Q: What does PET-OMat-S (machine-learned potential) give for TaNb4C5 (space group Amm2, orthorhombic)?
A: The volume is 11.7 Å^3/atom.

Q: What does GGA-PBE give for NaCaLaBr6 (space group P312, trigonal)?
A: The volume is 34.8 Å^3/atom.

Q: What does r²SCAN give for ScAlP2 (space group P3m1, trigonal) (external pressure of 2 GPa)?
A: The volume is 22.7 Å^3/atom.

Q: What does GGA-PBEsol give for wurtzite AlN (-0.5% biaxial strain parallel to (0001))?
A: The volume is 10.4 Å^3/atom.
When unstrained AlN (P63mc) is measured, the volume is 10.43 Å³/atom (diffraction).

Q: What does GGA-PBE give for CoNiAl2 (space group P2/m, monoclinic) (-0.75% biaxial strain parallel to (010))?
A: The volume is 12.4 Å^3/atom.

Q: What does PET-MAD-S 1.6 (machine-learned potential) give for WTiSi2 (space group Pmm2, orthorhombic) (-1% biaxial strain parallel to (001))?
A: The volume is 14.4 Å^3/atom.

Q: What does SevenNet-0 (machine-learned potential) give for Sr2HfSnO6 (space group Fm-3m)?
A: The volume is 14.0 Å^3/atom.

Task: estimate the GGA-PBE result for K2AuAlI6 (space group P4/mmm).
Answer: volume 39.5 Å^3/atom

Task: estimate the GGA-PBEsol result for alpha-PbO2-type SnO2 (space group Pbcn, orthorhombic).
Answer: volume 12.0 Å^3/atom
Measurements on SnO2 (P42/mnm) find a volume of 11.91 Å³/atom (diffraction).

Task: estimate the GFN1-xTB (tight binding) result for zinc-blende InP (space group F-43m) (+1.5% uniaxial strain along [110]).
Answer: volume 26.8 Å^3/atom
When unstrained InP (F-43m) is measured, the volume is 25.03 Å³/atom (diffraction).

Task: estimate the SevenNet-0 (machine-learned potential) result for Ga2AlPAs2 (space group Pm, monoclinic) (+1% biaxial strain parallel to (001)).
Answer: volume 23.0 Å^3/atom

Q: What does r2SCAN+D3(BJ) give for SrCd (space group Pm-3m, cubic)?
A: The volume is 32.1 Å^3/atom.
Measurements on it find a volume of 32.07 Å³/atom (diffraction).

Task: estimate the PET-OMat-S (machine-learned potential) result for LaMn2Si2 (space group I4/mmm, tetragonal) (+3% biaxial strain parallel to (001)).
Answer: volume 17.5 Å^3/atom
In the lab, unstrained LaMn2Si2 (I4/mmm) shows a volume of 18.03 Å³/atom (diffraction).

Task: estimate the SevenNet-l3i5 (machine-learned potential) result for Ti3Mo3Al2C4 (space group P-3m1, trigonal).
Answer: volume 12.8 Å^3/atom

Q: What does LDA give for NbHf2MoC4 (space group Cmm2, orthorhombic)?
A: The volume is 11.5 Å^3/atom.

Q: What does PET-MAD-S 1.6 (machine-learned potential) give for Hf2SiN4 (space group I-42d, tetragonal)?
A: The volume is 12.2 Å^3/atom.

Task: estimate the WC result for delta-NbN.
Answer: volume 10.6 Å^3/atom
Experiment gives it a volume of 10.52 Å³/atom (diffraction).

Task: estimate the GGA-PBE result for CaMn2As2 (space group P-3m1, trigonal) (-2% biaxial strain parallel to (0001)).
Answer: volume 20.3 Å^3/atom

Q: What does r²SCAN give for In2O (space group Pn-3m, cubic)?
A: The volume is 21.3 Å^3/atom.

Q: What does GGA-PBEsol give for YTi2NbO8 (space group I-4, tetragonal)?
A: The volume is 10.7 Å^3/atom.

Q: What does PBE+D3(BJ) give for HfPtS4 (space group P2/m, monoclinic) ([100] axis strained uniaxially by -1.5%)?
A: The volume is 19.5 Å^3/atom.

Q: What does PBE+D3 give for AlBN2 (space group P-6m2) (at 1.5 GPa)?
A: The volume is 11.8 Å^3/atom.

Q: What does GGA-PBE give for C15 HfW2 (space group Fd-3m, cubic) ([111] axis strained uniaxially by +2%)?
A: The volume is 18.6 Å^3/atom.
In experiments on unstrained HfW2 (Fd-3m), the volume is 18.23 Å³/atom (diffraction).

Task: estimate the GGA-PBE result for Pd2Ge (space group P63/mmc, hexagonal) (external pressure of 6 GPa).
Answer: volume 14.8 Å^3/atom

Q: What does PBE+U give for Mg2CoB2O6 (space group Pnnm)?
A: The volume is 9.6 Å^3/atom.

Task: estimate the GGA-PBEsol result for GeSi2O6 (space group C2, monoclinic) (+3% biaxial strain parallel to (001)).
Answer: volume 13.7 Å^3/atom

Q: What does PBE+D3(BJ) give for Ta2W2Se5Te3 (space group P3m1, trigonal) (-0.75% biaxial strain parallel to (0001))?
A: The volume is 21.8 Å^3/atom.

Task: estimate the PET-OMAD-S (machine-learned potential) result for In3AlGa2As6 (space group P31m, trigonal).
Answer: volume 25.5 Å^3/atom

Task: estimate the CHGNet 0.3.0 (machine-learned potential) result for MnTiO4 (space group Cmmm) (+2.4% biaxial strain in the (100) plane).
Answer: volume 10.7 Å^3/atom

Task: estimate the non-SCC DFTB (tight binding) result for SiO2 (space group Ima2).
Answer: volume 16.8 Å^3/atom
When SiO2 (P3221) is measured, the volume is 12.56 Å³/atom (diffraction).

Q: What does GFN1-xTB (tight binding) give for Ga6PAs5 (space group P3m1, trigonal) (+1.2% biaxial strain parallel to (10-10))?
A: The volume is 24.1 Å^3/atom.

Q: What does GGA-PBE give for SnGe3 (space group P-4m2, tetragonal)?
A: The volume is 26.9 Å^3/atom.